Computed values

revPBE gives TiVO<sub>4</sub> (I4<sub>1</sub>md) a net moment of 0.2 μB/atom.
PBE+D3(BJ) gives Bi<sub>3</sub>TeSe<sub>2</sub> (P-3m1) (+1.5% biaxial strain parallel to (0001)) a volume of 31 Å³/atom.
PBE predicts that Bi<sub>2</sub>FeInO<sub>6</sub> (R3) has a net moment of 0.5 μB/atom.
PBEsol gives BaPbTi<sub>2</sub>O<sub>6</sub> (Pmm2) (remark: doubtful) a mean electron mass of 0.68 m_e.
PBE predicts that ordered Hf<sub>0.5</sub>Zr<sub>0.5</sub>SiO<sub>4</sub> (I-4m2) (+0.8% biaxial strain parallel to (001)) has a hole mass (harmonic mean over directions) of 2.229 m_e, an energy relative to the unstrained cell of 1.480 meV/atom and a mean in-plane stress, positive in tension of 2.685 GPa.
MACE-MPA-0 (machine-learned potential) predicts that B<sub>2</sub>AlP<sub>2</sub>Sb (P3m1) has a volume of 17 Å³/atom.
RPBE predicts that Sc<sub>5</sub>InN<sub>6</sub> (C2/m) (remark: doubtful: it includes the strain energy of another functional's geometry) has an energy of formation of -1.5 eV/atom.
LDA predicts that silver copper sulfide (Cmcm) (at a pressure of 20 GPa) has a volume of 13 Å³/atom. Experimentally, AgCuS (Cmcm) at ambient pressure has a volume of 18.00 Å³/atom (diffraction).
PBE+U gives V<sub>4</sub>PbO<sub>8</sub> (C2/m) a volume of 15 Å³/atom.
PBE predicts that Hg<sub>2</sub>CrO<sub>4</sub> (I4/mmm) has a volume of 13 Å³/atom.
PBE predicts that YCo<sub>4</sub>B (P6/mmm) has a largest spin moment on one atom of 1.660 μB. As measured, YCo4B (P6/mmm) has an ordered moment of 1.6 μB (for Co, the larger of two different cobalt moments).
PBE+D3 gives ordered CdS<sub>0.5</sub>Se<sub>0.5</sub> (R3m) a lowest optical phonon at the zone centre (negative if imaginary) of 33.24 cm⁻¹.
r2SCAN predicts that spinel mercury chromium sulfide has a largest spin moment on one atom of 3.032 μB. Experimentally, it has an ordered moment of 2.7 μB (for Cr, 1.5 K, neutron powder diffraction).
PBE+D3(BJ) gives ordered In<sub>0.5</sub>Ga<sub>0.5</sub>Se (R3m) a calculated smallest direct gap of 0.362 eV.
PBEsol gives AuCuSn<sub>2</sub> (P-31m) (+2.4% uniaxial strain parallel to [1-100]) a lattice constant a of 7.463 Å, a lattice constant c of 5.227 Å, a density of 10.04 g/cm³, a mean distance to the nearest neighbour of 2.682 Å, a shortest distance from Sn to its first shell of neighbours of 2.742 Å and a longest distance from Sn to its first shell of neighbours of 2.861 Å.
LAK gives GeSb2S4 (R3m) (remark: doubtful: it includes the strain energy of another functional's geometry) an energy of formation of -0.2 eV/atom.
LDA gives HgGeSeTe (P4/mmm) a bulk modulus of 68 GPa.
rev-vdW-DF2 gives ScAlN2 (R-3m) a volume of 10 Å³/atom.
PET-MAD-S 1.6 (machine-learned potential) gives HfWO5 (Pmn21) (-0.5% biaxial strain in the (010) plane) an energy relative to the unstrained cell of 0.731 meV/atom and a mean in-plane stress, positive in tension of -1.713 GPa.
LDA predicts that a sheet of TiSnS<sub>3</sub>Se has a lattice constant a of 3.452 Å, a lattice constant b of 6.292 Å, a mean distance to the nearest neighbour of 2.455 Å, a height between the outermost atoms of 3.043 Å, a shortest distance from S to its first shell of neighbours of 2.373 Å and a longest distance from S to its first shell of neighbours of 2.633 Å.
SevenNet-l3i5 (machine-learned potential) gives ordered Zn<sub>0.5</sub>Cd<sub>0.5</sub>Ga<sub>2</sub>O<sub>4</sub> (F-43m) (-3% biaxial strain parallel to (001)) an energy relative to the unstrained cell of 10.66 meV/atom and a mean in-plane stress, positive in tension of -5.120 GPa.
revPBE predicts that Sr2AgCrO4 (P4/mmm) (remark: not the ground state; doubtful: it includes the strain energy of another functional's geometry) has an energy of formation of -1.6 eV/atom.
PBEsol gives CSi<sub>9</sub> (Imm2) a density of 2.484 g/cm³, a mean distance to the nearest neighbour of 2.174 Å, a lattice constant a of 3.666 Å, a lattice constant b of 18.57 Å, a lattice constant c of 5.199 Å and a mean distance from the C site to its 4 nearest neighbours of 1.999 Å.
PBE predicts that HfPbSi2O8 (I-4m2) has a density of 6.835 g/cm³, a mean distance to the nearest neighbour of 1.737 Å, a lattice constant a of 6.733 Å, a lattice constant c of 6.107 Å and a mean distance from the Pb site to its 8 nearest neighbours of 2.288 Å.
GFN1-xTB (tight binding) gives Pt<sub>5</sub>Se<sub>4</sub> (P2<sub>1</sub>/c) (-3% biaxial strain parallel to (001)) a density of states within about 0.4 eV of the Fermi level of 0.391 states/eV per atom, an energy relative to the unstrained cell of 19.96 meV/atom and a mean in-plane stress, positive in tension of -5.864 GPa.
SCAN gives Pd<sub>6</sub>GeSi<sub>2</sub> (P-6) (+1% uniaxial strain parallel to [0001]) a volume of 14 Å³/atom.
PBE gives ZrWSi (P-62m) (remark: doubtful: it includes the strain energy of another functional's geometry) an energy of formation of -0.5 eV/atom.
PBE+D3(BJ) predicts that AuSbPF (P3m1) has a density of 7.333 g/cm³, a mean distance to the nearest neighbour of 2.364 Å, a lattice constant a of 3.512 Å, a lattice constant c of 15.63 Å and a mean distance from the F site to its first shell of neighbours of 2.445 Å.
LDA gives a sheet of molybdenum(VI) oxide a calculated smallest direct gap of 2.512 eV.
HSE06@PBE predicts that InAlO3 (P63/mmc) (at 3 GPa) has a calculated band gap of 4.1 eV.
PET-OMat-S (machine-learned potential) gives tantalum carbide (P6<sub>3</sub>/mmc) (starting prototype: wurtzite) a shear modulus (Hill average) of 69.40 GPa, a Young's modulus (Hill average) of 190.0 GPa and an energy relative to the rocksalt structure of 176.9 meV/atom. In experiments on TaC (Fm-3m), the shear modulus is 221 GPa and the Young's modulus is 560 GPa.
PBE predicts that Mn2STe (P21/m) has an energy of formation of -0.3 eV/atom.